InS (space group Pnnm), electrons by PBEsol on HSE06 bands -> transport effective mass along the a axis at 300 K 0.72 m0, 300 K effective mass for conductivity in the b direction 0.23 m0, transport effective mass in the c direction at 300 K 0.48 m0
geikielite (magnesium titanate), electrons as charge carriers by PBEsol on HSE06 bands (remark: At their thermal speed the carriers would travel less than 0.5 nm between collisions, so transport in bands, which the calculation assumes, doesn't hold) -> μ_drift (∥ a, 300 K) 2.5 cm²/(V s), carrier drift mobility in the c direction at 300 K 0.92 cm²/(V s)
BaMgS2 (space group Pmmn, No. 59), electrons as charge carriers by r2SCAN + SOC -> thermopower S with 1e+18 carriers/cm³ at 900 K -553 μV/K, thermopower S with 1e+19 carriers/cm³ at 900 K -356 μV/K, thermopower S with 1e+20 carriers/cm³ at 900 K -171 μV/K
indium sulfide (space group Cmc21, No. 36) by r2SCAN and r2SCAN+rVV10 -> ε_∞ 6.24, phonon contribution to the static permittivity 5.11, refractive index (RI) 2.50, birefringence Δn 0.297, below-gap reflectance 0.183, optical polarizability 18.1 Å³ per formula unit [measured: In2S3 (I41/amd): electronic permittivity = 6.5; In2S3 (γ, P-3m1): refractive index = 3.06 (300 K, As-doped)]
ClO3SeTm (space group Pnma, No. 62), at 600 K by r2SCAN -> percentage ratio of third-order to harmonic forces under classical thermal sampling 22, four-phonon percentage of the total scattering rate of heat-carrying phonons 30, wave-like tunneling share of κ_L in percent 27
CsTe3TmZn (space group Cmcm, No. 63), at 300 K by r2SCAN+rVV10 -> 50% quantile of the κ_L-weighted phonon frequency distribution for a 100 nm grain size 37 cm-1, 90% quantile of the κ_L-weighted phonon frequency distribution for a 100 nm grain size 85 cm-1
tin monosulfide (space group Cmc21, No. 36) by r2SCAN+rVV10 and r2SCAN -> average energy of the polar longitudinal-optic modes 31 meV
BiNbO6Ti (space group P1, No. 1), mobile holes (h⁺) by r2SCAN + SOC -> thermopower S with 1e+18 carriers/cm³ at 900 K 769 μV/K, thermopower S with 1e+19 carriers/cm³ at 900 K 571 μV/K, thermopower S with 1e+20 carriers/cm³ at 900 K 372 μV/K, thermopower S with 1e+21 carriers/cm³ at 900 K 173 μV/K
Bi5Nb3O15 (space group Pnc2, No. 30) by r2SCAN and r2SCAN+rVV10 (remark: has imaginary modes) -> ε_∞ 5.60, refractive index (RI) 2.37, birefringence Δn 0.120, below-gap reflectance 0.165, optical polarizability 46.8 Å³ per formula unit, maximum polar-mode LO frequency ω_LO 925 cm-1
yttrium scandate (space group R-3, No. 148), electrons as charge carriers by r2SCAN + SOC -> thermopower S with 1e+18 carriers/cm³ at 300 K -703 μV/K, thermopower S with 1e+19 carriers/cm³ at 300 K -505 μV/K, thermopower S with 1e+20 carriers/cm³ at 300 K -309 μV/K, thermopower S with 1e+21 carriers/cm³ at 300 K -132 μV/K
KFe(SO4)2·H2O (space group P21/m) by r2SCAN+U -> mean atomic volume 12 A^3/atom [measured: volume = 11.94 Å³/atom (diffraction)]
GeN5TaY2 (space group Cmc21, No. 36) by HSE06 + SOC -> thermoelectric power of the undoped crystal at 600 K with density-of-states scattering -711 μV/K, thermoelectric power of the undoped crystal at 900 K with density-of-states scattering -544 μV/K
silver aluminum selenide (space group P-4m2, No. 115), electrons as charge carriers by HSE06 + SOC -> thermopower S with 1e+18 carriers/cm³ at 600 K -358 μV/K, thermopower S with 1e+19 carriers/cm³ at 600 K -174 μV/K, thermopower S with 1e+20 carriers/cm³ at 600 K -54 μV/K
wurtz-stannite CdLi2S4Si by r2SCAN -> electron Fröhlich parameter α_e 0.998, polaronic binding energy of a conduction electron 42 meV, polaron mass for electrons 0.37 m0, average energy of the polar longitudinal-optic modes 41 meV
F5O2Pb2V (space group P-1, No. 2) by r2SCAN -> rms displacement of Pb along the a axis at 298 K 0.121 Å, r.m.s. amplitude of vibration of lead parallel to the b axis at 298 K 0.116 Å, rms vibrational amplitude of lead in the c direction at 298 K 0.116 Å, rms displacement of V along the a axis at 298 K 0.107 Å, r.m.s. amplitude of vibration of vanadium parallel to the b axis at 298 K 0.102 Å, rms vibrational amplitude of vanadium in the c direction at 298 K 0.099 Å
CSiTi3 (space group Cmcm, No. 63) by r2SCAN -> superconducting gap parameter Δ 0.071 meV, London penetration depth λ_L 60 nm, ξ 730 nm, renormalized Sommerfeld coefficient γ_0(1 + λ_ep) 11 mJ/(K² mol of formula units), total DOS at the Fermi level (both spins) 0.64 per eV per atom, plasma frequency 3.9 eV